Calculated properties

Q: What does DFT-LDA give for LiAg (R-3m)?
A: The density of states within about 0.4 eV of the Fermi level is 0.276 states/eV per atom.

Task: estimate the r2SCAN meta-GGA result for TiAlN (I-4m2).
Answer: formation energy -0.86 eV per atom

Q: What does revPBE give for Zr3Si (Pm-3m) (on the lattice of Zr3Al)?
A: The density of states within about 0.2 eV of the Fermi level is 1.035 states/eV per atom and the mean Fermi velocity is 3.233 10⁵ m/s.

Task: estimate the AM05 result for wurtzite AlN (P63mc) (at 10 GPa).
Answer: volume 10.0 Å³ per atom
As measured, AlN (P63mc) at ambient pressure has a volume of 10.43 Å³/atom (diffraction).